Computed values

HSEsol predicts that KEuHfNbO₆ (F-43m) has a magnetic moment per atom of 0.70 μ_B/atom.

RPBE predicts that BaB2S4 (Cc) (remark: doubtful) has a directionally averaged hole effective mass (harmonic mean) of 1.495 mₑ.

MACE-MPA-0 (machine-learned potential) gives the barium zinc cadmium oxide BaZnCd₂O₄ (P4/mmm) a formation energy from the elements of -1.23 eV per atom.

HSE06@PBE predicts that KNbO3 (Amm2) (+1% biaxial strain in the (100) plane) has a calculated smallest direct gap of 4.835 eV.

GFN1-xTB (tight binding) gives a sheet of NbSe2 an average DOS within approximately ±0.2 eV of the Fermi level of 1.607 states/eV per atom.

hybrid DFT (HSE06) predicts that PbTiO₂Se (P4/mmm) (at the lattice parameters of PbTiO₂S) has a calculated E_gap of 0.34 eV.

vdW-DF-C09 predicts that WReS₂Te₂ (P-6m2) has an average DOS within approximately ±0.2 eV of the Fermi level of 0.302 states/eV per atom.

PBE+D3 gives ordered In₀.₂₅Ga₀.₇₅Te₀.₂₅Se₀.₇₅ (P3m1) (+3% biaxial (0001) strain at constant perpendicular cell length) (remark: doubtful: the gap is so narrow that the bands may be crossed or inverted) a calculated E_gap of 0.05 eV.

optB88-vdW predicts that ordered W₀.₂₅Mo₀.₇₅SSe (P3m1) (-1% (0001) biaxial strain) has a calculated smallest direct gap of 0.993 eV.

DFT (PBE) predicts that SiO₂ (silicon(IV) oxide) (Pna2₁) has a cell volume per atom of 15.6 Å3/atom. Experiment gives SiO2 (P3121) a volume of 12.62 Å³/atom (diffraction).

DFT (PBE) gives the cobalt zirconium silicide Co₂ZrSi₂ (I4/mmm) (-3% (110) biaxial strain) an average DOS within approximately ±0.2 eV of the Fermi level of 0.571 states/eV per atom, an E_strain of 32.33 meV per atom and an avg. in-plane stress (+ = tension) of -13.10 GPa.

DFT (PBE) predicts that ordered Mg₀.₂₅Zn₀.₇₅O (P3m1) (+1.5% (0001) biaxial strain) has an effective mass of electrons of 0.20 mₑ.

DFT (PBEsol) gives TiSeN₂S (I-4m2) (at the lattice parameters of HfSeN₂S) a calculated E_gap of 0.00 eV.

DFT (PBE) predicts that K₂OsCl₅Br (I4mm) (+1.5% (001) biaxial strain) has an average DOS within approximately ±0.2 eV of the Fermi level of 0.635 states/eV per atom, a spin polarisation in the vicinity of the Fermi level of -99.96 %, a largest on-site spin moment of 1.457 Bohr magnetons, an E_strain of 0.548 meV per atom and an avg. in-plane stress (+ = tension) of 0.234 GPa.

DFT (r2SCAN) predicts that ordered Ge₀.₅Si₀.₅O₂ (P321) has a unit cell dimension a of 5.104 Å, a lattice parameter c of 8.888 Å, a mass per unit volume of 2.728 g/cm³ and a nearest-neighbor distance averaged over all atoms of 1.659 Å.

DFT (PBE) gives intermetallic Ag₂Cu₃NiSn₂ (Pm) (-3.6% biaxial (001) strain at constant perpendicular cell length) an average DOS within approximately ±0.2 eV of the Fermi level of 0.317 states/eV per atom, an E_strain of 34.32 meV per atom and an avg. in-plane stress (+ = tension) of -10.37 GPa.

r2SCAN+rVV10 predicts that rhombohedral germanium(II) telluride has a G_H of 28.65 GPa, an aggregate Young's modulus Y (VRH) of 68.34 GPa, a C11 of 100.8 GPa, a C12 of 19.09 GPa and a C13 of 20.50 GPa. Experiment gives GeTe (R3m) a shear modulus of 20 GPa (resonant ultrasound spectroscopy at room temperature) and a Young's modulus of 58.5 GPa (rhombohedral, ceramic, 300 K, derived from ultrasonic sound velocities).

r2SCAN+rVV10 gives TiCoNiSi6 (P3m1) (at 7.5 GPa) an average DOS within approximately ±0.2 eV of the Fermi level of 0.222 states/eV per atom.

PET-OMAD-S (machine-learned potential) predicts that AlZrCN (P4/mmm) has a cell volume per atom of 11.1 Å3/atom.

PET-OMat-S+D3(BJ) (machine-learned potential) gives Sc3Al2N5 (R-3m) (+2.4% biaxial strain in the (0001) plane, other dimensions held) an E_strain of 19.54 meV per atom and an avg. in-plane stress (+ = tension) of 12.28 GPa.

LAK predicts that intermetallic CoTi (Pm-3m) (at the lattice parameters of CoFe) has a magnetic moment per atom of 0.44 μ_B/atom.

DFT (PBEsol) gives Cd2HgZn3S6 (P3m1) a mass per unit volume of 5.109 g/cm³, a nearest-neighbor distance averaged over all atoms of 2.397 Å, a unit cell dimension a of 3.943 Å, a lattice parameter c of 19.65 Å and an average distance from the S site to its 4 nearest neighbors of 2.432 Å.

DFT (PBEsol) gives InPS4 (I-4) (+0.75% biaxial strain in the (100) plane) an E_strain of 0.371 meV per atom and an avg. in-plane stress (+ = tension) of 0.328 GPa.

DFT (PBEsol) gives Si₂C₃ (I-4m2) (ε_[001] = +1.2%, uniaxial) an effective mass of electrons of 0.36 mₑ.

MS2 gives D023 Pd₃Tl (+1.5% (110) biaxial strain) an E_strain of 4.429 meV per atom and an avg. in-plane stress (+ = tension) of 2.987 GPa.

HSE06@PBE predicts that KYF₄ (potassium yttrium tetrafluoride) (R-3m) (+3% shear deformation between [0001] and [1-100]) has a calculated smallest direct gap of 9.234 eV.

PBE+rVV10L gives the vanadium platinum selenide VPt₂Se₆ (C2/m) (-3% (001) biaxial strain) a calculated E_gap of 0.00 eV.

SCAN predicts that GeCo (Pm-3m) has a magnetic moment per atom of 0.47 μ_B/atom.

DFT (PBEsol) predicts that cubic strontium manganese trioxide (remark: not the ground state) has an incompressibility of 187 GPa. Measurements on SrMnO3 (6-layer polytype, P63/mmc) find a bulk modulus of 143.7 GPa (powder, synchrotron XRD in diamond anvil cell).

EAM (force field) gives intermetallic MoCo (R-3m) (+0.75% (0001) biaxial strain) a cell volume per atom of 14.2 Å3/atom.

DFT-LDA gives Sn3Pb3Si2 (Pmm2) (at 2 GPa) a calculated E_gap of 0.00 eV.

optB88-vdW gives the cesium thallium niobium oxide CsTlNb₂O₇ (P4/mmm) (under 8 GPa) an average DOS within approximately ±0.4 eV of the Fermi level of 0.243 states/eV per atom.